NiAu2In in I4/mmm by DFT (PBEsol) => cell volume per atom 16.1 Å3/atom
CsBrClF in P6_3mc by r2SCAN meta-GGA => cell volume per atom 38.5 Å3/atom
BaSrCa2Sb2O in I4mm by MACE-MPA-0 (machine-learned potential) => cell volume per atom 29.5 Å3/atom
LaCe3Pt16In4 in P-43m by MACE-MPA-0 (machine-learned potential) => cell volume per atom 19.0 Å3/atom
ScZr2Bi in Cmcm by DFT (PBEsol) => cell volume per atom 23.5 Å3/atom
LaMoO4 in I4_1/amd by r2SCAN meta-GGA => cell volume per atom 16.2 Å3/atom
NaTaN2 in R-3m by DFT (PBEsol) => cell volume per atom 11.8 Å3/atom
ZrTi3Fe2As3 in Amm2 by r2SCAN meta-GGA => cell volume per atom 15.3 Å3/atom
Li2ZnSiS2Te2 in C2 by DFT (PBEsol) => cell volume per atom 22.8 Å3/atom
RhAu8 in I4/mmm by r2SCAN meta-GGA => cell volume per atom 17.1 Å3/atom
RbLiSnF6 in P312 by DFT (PBEsol) => cell volume per atom 17.0 Å3/atom
FePSe in P21/c by r2SCAN+rVV10 => cell volume per atom 14.3 Å3/atom
SrNb2O6 in C2/m by r2SCAN meta-GGA => cell volume per atom 14.7 Å3/atom [experiment: SrNb2O6 (P21/c): volume = 13.18 Å³/atom (diffraction)]
Sn4PtS8Se2 in Cm by PET-MAD-S 1.6+D3(BJ) (machine-learned potential) => cell volume per atom 22.8 Å3/atom
Ca6SnSiO2 in Pmma by r2SCAN meta-GGA => cell volume per atom 21.7 Å3/atom
Mn4Pd3Ni in Fmmm by DFT (PBEsol) => cell volume per atom 13.8 Å3/atom